defect chalcopyrite cadmium thioaluminate | r²SCANh | calculated least direct gap: 4.10 eV | calculated band gap with spin-orbit coupling: 4.02 eV | density: 3.08 g/cm³ | energy above competing phases: -43 meV/atom; vs experiment: band gap = 3.94 eV (single crystal, 85 K, transmittance and reflectance), band gap = 3.82 eV (single crystal, 295 K, transmittance and reflectance), density = 3.06 g/cm³ (thiogallate)
V$_3$Co$_3$GaGe$_2$ (space group P-62m, #189), (10-11) facet | DFT-r2SCAN | work function: 4.29 eV
MgRu3Sb3 (space group P2/m) | r²SCAN+rVV10 | net moment: 0.00 μB/atom
Li8Mn3Ge4O15 (space group P1) | r²SCAN+U | energy of formation: -2.13 eV/atom